Simulation summary

Compound; Space group; Functional; Atomic volume [Å^3/atom]; experiment
Ba4CaTiNb2O12; P63mc; r2SCAN meta-GGA; 14.8; -
Ca2GeO4; Pbca; r2SCAN meta-GGA; 11.7; Ca2GeO4 (Pnma): volume 14.46 Å³/atom (295 K, diffraction)
AgZn3; Pm-3m; r2SCAN meta-GGA; 14.8; -
Bi2Ti2O7; P21; r2SCAN+U; 12.8; -
TiNb2; P-3m1; r2SCAN+D4; 17.6; -
TlCuO; P41; HSE06 hybrid DFT; 21.8; -
Mg2InB2; R-3m; r2SCAN meta-GGA; 14.4; -
Rb2MgCl4; Pnma; r2SCAN meta-GGA; 37.8; -
Li3Zr3Se4S2; Fddd; r2SCAN meta-GGA; 19.0; -
Cu2S; P-3m1; HSE06+D3; 13.6; Cu2S (P43212): volume 15.02 Å³/atom (diffraction)
Sn3GeO4; P4mm; r2SCAN meta-GGA; 16.9; -
BaCaSn6; P4/mmm; DFT-LDA; 26.6; -
WON; P21/c; r2SCAN meta-GGA; 11.2; -
Cu3Zn; I4/mmm; r2SCAN meta-GGA; 11.9; -
Zr4InC3; P63/mmc; GGA-PBEsol; 15.3; -
Lu7BiMo4O24; P2; r2SCAN+U; 12.1; -
LiAgB2S4; I-4; r2SCAN meta-GGA; 15.5; -
In4SeS3; Pmn21; r2SCAN+rVV10; 30.2; -
SrPtAg4; P-6m2; GGA-PBEsol; 20.1; -
K2Ba6Cd7Sn9Ge30; R3; r2SCAN+rVV10; 26.2; -
FeGa2Al; P-421m; r2SCAN meta-GGA; 15.4; -
LiBaP; P63/mmc; r2SCAN+rVV10; 25.4; -
CdZnSeS; R3m; HSE06 hybrid DFT; 24.3; -
Ta(AsO3)(TeO3); P21; r2SCAN+rVV10; 14.5; -